compound & symmetry & system & experiment & method & remark & result \\
\hline
ReVSTe$_3$ & P3m1 & on the lattice of WReSTe3 & - & PBE+D3(BJ) & - & net magnetic moment 0.06 μB/atom \\
Al3PAs2 & Cmc21 & - & - & DFT-PBEsol & - & static dielectric constant 11.3 \\
Cs2CdSe2O6 & R-3m & +0.75% biaxial strain in the (10-10) plane & - & DFT (LDA) & - & mean electron effective mass 0.62 m_e \\
zinc-blende GaN & F-43m & - & static permittivity 9.3 (zincblende) & DFT-PBE & - & static dielectric constant 11.1 \\
ordered ZnS$_{0.5}$Se$_{0.5}$ & P6$_3$mc & - & - & DFT-PBE & doubtful: it includes the strain energy of another functional's geometry & energy relative to the P3m1 order with 38% unlike pairs 0.135 meV/atom \\
Y3ScMg4 & Im-3m & - & - & DFT-PBE & - & bulk modulus 43 GPa \\
ordered In$_{0.75}$Al$_{0.25}$P & Pmm2 & - & In0.75Al0.25P (alloy, P63mc): band gap 2.05 eV (nanostructure, 300 K, cathodoluminescence) & PBE0@PBE & - & theoretical band gap 2.57 eV \\
HgAg$_2$ & P6/mmm & on the lattice of Ag2Bi & - & PW91 & - & density of states within about 0.2 eV of the Fermi level 0.394 states/eV per atom \\